Simulation summary

Compound; Symmetry; measured; Method; Result
Bi1 Sb1 Se2 Te1; P2_1/m; Bi1 Sb1 Se2 Te1 (tetradymite solid solution, R-3m): band gap = 0.3 eV (77 K, scanning tunneling spectroscopy); HSE06 hybrid DFT; theoretical bandgap 0.91 eV
K1 Na1 Te1; P4/nmm; -; r2SCAN+rVV10; "fraction of the positive contribution to thermal expansion canceled by modes with negative Grüneisen parameters at 300 K (r2SCAN) 0.0 %; adiabatic compression heating coefficient at 300 K calculated with r²SCAN including dispersion 22.1 K/GPa"
C54 TiSi2; -; -; DFT (PBEsol); "phonon-limited resistivity along the most conductive direction at 300 K 10.03 μΩ cm; ratio of the resistivity along the least conductive direction to that along the most conductive 1.13; 300 K nanowire resistivity for a square cross section 8 nm on a side 22.3 μΩ cm"
P1 Pt3 Si5; Imm2; -; r2SCAN meta-GGA; atomic volume 16.1 Å³/atom
Ba1 Tl3; P6_3/mmc; -; r2SCAN meta-GGA; atomic volume 33.5 Å³/atom
Li2 O9 Si4; R3; -; r2SCAN meta-GGA; magnetization M 0.00 μB/atom
Ca2 H6 Rh1; P-3m1; -; r2SCAN meta-GGA; formation enthalpy -0.56 eV/atom
Zr2BS MAX phase; -; -; r2SCAN meta-GGA; formation enthalpy -1.39 eV/atom